Calculated properties

Crystal; Space group; Case; observed; Theory; Remark; Result
CoRhRu2; Pmm2; +3% (001) biaxial strain; -; GGA-PBEsol; -; "cell parameter a 2.745 Å; lattice constant b 4.289 Å; unit-cell edge length c 4.481 Å; ρ 11.46 g/cm³; mean distance to the closest neighbouring atom 2.596 Å; shortest Co–neighbor distance in the first coordination shell 2.604 Å"
PtSe4W; P2/m; at 1.5 GPa; -; rVV10; -; "cell parameter a 5.516 Å; lattice constant b 3.591 Å; unit-cell edge length c 6.629 Å; ρ 8.789 g/cm³; mean distance to the closest neighbouring atom 2.565 Å; shortest Se–neighbor distance in the first coordination shell 2.552 Å"
rhombohedral perovskite AlBiO3; -; uniaxially strained by +1.2% along [0001]; "unstrained AlBiO3 (perovskite, R3c): density 8.201 g/cm³ (from unit-cell volume); unstrained AlBiO3 (trigonal, R3c): a = 5.375, c = 13.393 Å"; GGA-PBEsol; -; "cell parameter a 5.367 Å; unit-cell edge length c 13.46 Å; ρ 8.429 g/cm³; mean distance to the closest neighbouring atom 1.972 Å; shortest O–neighbor distance in the first coordination shell 1.886 Å; strain averaged over the two transverse directions -0.140 %"
Ge2Sb2SeTe4; Cm; -; -; r²SCAN; -; "cell parameter a 13.58 Å; lattice constant b 6.016 Å; unit-cell edge length c 9.604 Å; ρ 5.779 g/cm³; mean distance to the closest neighbouring atom 2.761 Å; β angle of the conventional unit cell 134.3 deg"
AsCd; Pbca; -; a = 5.993, b = 7.819, c = 8.011 Å (powder, X-ray diffraction, on the paper's own axes), density 6.63 g/cm³ (orthorhombic); GGA-PBE; -; "cell parameter a 6.106 Å; lattice constant b 7.939 Å; unit-cell edge length c 8.170 Å; ρ 6.284 g/cm³; mean distance to the closest neighbouring atom 2.577 Å; minimum distance from Cd to any other atom 2.677 Å"
MnRb2Se2; Ibam; +2.4% (100) biaxial strain; MnRb2Se2 (Ibam): a = 7.352, b = 13.711, c = 6.574 Å (diffraction, on the paper's own axes); GGA-PBE; -; "cell parameter a 7.221 Å; lattice constant b 14.23 Å; unit-cell edge length c 6.858 Å; ρ 3.618 g/cm³; mean distance to the closest neighbouring atom 2.989 Å; shortest Mn–neighbor distance in the first coordination shell 2.587 Å"
AlCoNb; Amm2; uniaxially strained by -0.5% along [010]; -; GGA-PBEsol; -; "cell parameter a 7.879 Å; lattice constant b 4.952 Å; unit-cell edge length c 8.385 Å; ρ 7.261 g/cm³; mean distance to the closest neighbouring atom 2.483 Å; shortest Nb–neighbor distance in the first coordination shell 2.683 Å"
O8P2Zn3; C2/c; uniaxially strained by +1.2% along [001]; "O8P2Zn3 (C2/c): a = 8.14, b = 5.63, c = 15.04 Å (on the paper's own axes); unstrained O8P2Zn3 (monoclinic, C2/c): density 3.83 g/cm³"; GGA-PBE; -; "cell parameter a 8.334 Å; lattice constant b 5.637 Å; unit-cell edge length c 15.81 Å; ρ 3.565 g/cm³; mean distance to the closest neighbouring atom 1.636 Å; shortest P–neighbor distance in the first coordination shell 1.526 Å"
Mn9Ni3O16; C2; -; -; PBE+U; -; "cell parameter a 8.358 Å; lattice constant b 8.014 Å; unit-cell edge length c 9.498 Å; β angle of the conventional unit cell 90.30 deg"
Co4HoSn12; Im-3; -; -; GGA-PBE; -; cell parameter a 9.224 Å
Ca2MgO6Zn3; R3; -3% (0001) biaxial strain; -; GGA-PBE; -; "cell parameter a 5.831 Å; unit-cell edge length c 16.50 Å; ρ 4.067 g/cm³; mean distance to the closest neighbouring atom 2.009 Å; shortest Ca–neighbor distance in the first coordination shell 2.164 Å; longest Ca bond length in the first coordination shell 2.514 Å"
AlInPSb; Pmm2; +1% (001) biaxial strain; -; GGA-PBE; -; "cell parameter a 4.289 Å; lattice constant b 4.358 Å; unit-cell edge length c 6.010 Å; ρ 4.354 g/cm³; mean distance to the closest neighbouring atom 2.557 Å; shortest Sb–neighbor distance in the first coordination shell 2.663 Å"
Fe6Hf2Ni3Zr; R-3m; -; -; GGA-PBE; -; "cell parameter a 5.301 Å; unit-cell edge length c 19.93 Å"
ordered Hf0.5Ti0.5Si; Pmc2_1; uniaxially strained by -3% along [010]; -; GGA-PBEsol; -; "cell parameter a 3.716 Å; lattice constant b 4.952 Å; unit-cell edge length c 6.752 Å; ρ 7.551 g/cm³; mean distance to the closest neighbouring atom 2.497 Å; shortest Ti–neighbor distance in the first coordination shell 2.592 Å"
AlAs3Ga4P2; R3m; -; -; GGA-PBEsol; -; "cell parameter a 3.942 Å; unit-cell edge length c 48.28 Å; ρ 4.542 g/cm³; mean distance to the closest neighbouring atom 2.394 Å; shortest Ga–neighbor distance in the first coordination shell 2.356 Å; longest Ga bond length in the first coordination shell 2.454 Å"
NbO4W; Cmmm; +4.5% (001) biaxial strain; -; GGA-PBEsol; -; "cell parameter a 7.291 Å; lattice constant b 7.354 Å; unit-cell edge length c 2.691 Å; ρ 7.841 g/cm³; mean distance to the closest neighbouring atom 2.045 Å; shortest O–neighbor distance in the first coordination shell 2.020 Å"
HfN3TiV; I4mm; +1% (001) biaxial strain; -; GGA-PBEsol; -; "cell parameter a 3.062 Å; unit-cell edge length c 12.86 Å; ρ 8.799 g/cm³; mean distance to the closest neighbouring atom 2.052 Å; shortest Ti–neighbor distance in the first coordination shell 1.990 Å; longest Ti bond length in the first coordination shell 2.273 Å"
Al4Ni3; C2/m; -1.2% (100) biaxial strain; -; GGA-PBEsol; -; "cell parameter a 11.46 Å; lattice constant b 3.795 Å; unit-cell edge length c 4.695 Å; ρ 4.841 g/cm³; mean distance to the closest neighbouring atom 2.380 Å; shortest Ni–neighbor distance in the first coordination shell 2.374 Å"
Cs2LiInCl6; P4/mmm; -; -; GGA-PBEsol; -; "cell parameter a 5.145 Å; unit-cell edge length c 10.58 Å; ρ 3.558 g/cm³; mean distance to the closest neighbouring atom 2.692 Å; shortest Cs–neighbor distance in the first coordination shell 3.420 Å; longest Cs bond length in the first coordination shell 3.420 Å"
C2SiTa; P3m1; -; -; GGA-PBEsol; -; "cell parameter a 3.201 Å; unit-cell edge length c 10.94 Å; ρ 7.975 g/cm³; mean distance to the closest neighbouring atom 1.965 Å; shortest C–neighbor distance in the first coordination shell 1.915 Å; longest C bond length in the first coordination shell 2.159 Å"
FPW; P-6m2; -; -; PBE+D3(BJ); -; "cell parameter a 2.814 Å; unit-cell edge length c 12.87 Å; ρ 8.798 g/cm³; mean distance to the closest neighbouring atom 2.414 Å; shortest P–neighbor distance in the first coordination shell 2.523 Å; longest P bond length in the first coordination shell 2.814 Å"
AsFHg2; R3m; at 2 GPa; -; GGA-PBE; -; "cell parameter a 4.449 Å; unit-cell edge length c 17.23 Å; ρ 8.352 g/cm³; mean distance to the closest neighbouring atom 2.524 Å; shortest As–neighbor distance in the first coordination shell 2.563 Å; longest As bond length in the first coordination shell 2.577 Å"
CoFeMn2; P4mm; -1.5% (110) biaxial strain; -; GGA-PBE; -; "cell parameter a 2.807 Å; unit-cell edge length c 5.692 Å; ρ 8.319 g/cm³; mean distance to the closest neighbouring atom 2.405 Å; shortest Mn–neighbor distance in the first coordination shell 2.408 Å; longest Mn bond length in the first coordination shell 2.489 Å"
CaHg2Sb2; I4/mmm; at 4 GPa; -; GGA-PBEsol; doubtful; "cell parameter a 4.161 Å; unit-cell edge length c 14.67 Å; ρ 8.955 g/cm³; mean distance to the closest neighbouring atom 2.988 Å; shortest Ca–neighbor distance in the first coordination shell 3.278 Å; longest Ca bond length in the first coordination shell 3.278 Å"
nickel orthotitanate; Fd-3m; at 10 GPa; -; GGA-PBEsol; -; "cell parameter a 8.141 Å; ρ 5.645 g/cm³; mean distance to the closest neighbouring atom 1.875 Å; ⟨d⟩ from the Ni site to its 6 NNs 2.000 Å"
stannite copper zinc germanium selenide; I-42m; at 2 GPa; "Cu2ZnGeSe4 (I-42m) at ambient pressure: a = 5.606 Å (reported as stannite, Cu/Zn disorder likely, X-ray diffraction); Cu2ZnGeSe4 (tetragonal stannite, I-42m) at ambient pressure: density 5.54 g/cm³ (calculated from X-ray cell)"; GGA-PBE; -; "cell parameter a 5.600 Å; unit-cell edge length c 11.20 Å; ρ 5.495 g/cm³; mean distance to the closest neighbouring atom 2.409 Å; shortest Zn–neighbor distance in the first coordination shell 2.483 Å; longest Zn bond length in the first coordination shell 2.483 Å"
ordered Zr0.75Hf0.25O2; P-4m2; -1.5% (110) biaxial strain; -; GGA-PBEsol; -; "cell parameter a 3.559 Å; unit-cell edge length c 10.17 Å; ρ 7.479 g/cm³; mean distance to the closest neighbouring atom 2.071 Å; shortest O–neighbor distance in the first coordination shell 2.071 Å; longest O bond length in the first coordination shell 2.072 Å"
zirconium nitride; P6_3/mmc; uniaxially strained by -2% along [1-100]; unstrained ZrN (phase not stated): density 7.09 g/cm³ (cubic); GGA-PBE; -; "cell parameter a 3.151 Å; unit-cell edge length c 5.515 Å; ρ 7.280 g/cm³; mean distance to the closest neighbouring atom 2.270 Å; shortest Zr–neighbor distance in the first coordination shell 2.270 Å; longest Zr bond length in the first coordination shell 2.302 Å"
Br10CoY6; P-1; uniaxially strained by -3% along [100]; -; GGA-PBEsol; -; cell parameter a 6.944 Å
CGeSi2; P-6m2; at 2 GPa; -; rVV10; -; "cell parameter a 3.631 Å; unit-cell edge length c 7.057 Å; ρ 2.902 g/cm³; mean distance to the closest neighbouring atom 2.096 Å; shortest Ge–neighbor distance in the first coordination shell 2.096 Å; longest Ge bond length in the first coordination shell 2.096 Å"
FeGaO6Sb2; R3; -2% (0001) biaxial strain; -; GGA-PBEsol; -; "cell parameter a 5.444 Å; unit-cell edge length c 14.08 Å; ρ 6.412 g/cm³; mean distance to the closest neighbouring atom 1.943 Å; shortest O–neighbor distance in the first coordination shell 1.903 Å; longest O bond length in the first coordination shell 2.165 Å"
thenardite (Na2SO4); Fddd; -1.5% biaxial strain in the (001) plane; "Na2SO4 (Fddd): a = 5.868, b = 9.829, c = 12.302 Å (diffraction, on the paper's own axes); unstrained Na2SO4 (thenardite, Fddd): density 2.664 g/cm³"; r²SCAN; -; "cell parameter a 5.749 Å; lattice constant b 9.545 Å; unit-cell edge length c 12.29 Å; ρ 2.797 g/cm³; mean distance to the closest neighbouring atom 1.720 Å; shortest Na–neighbor distance in the first coordination shell 2.323 Å"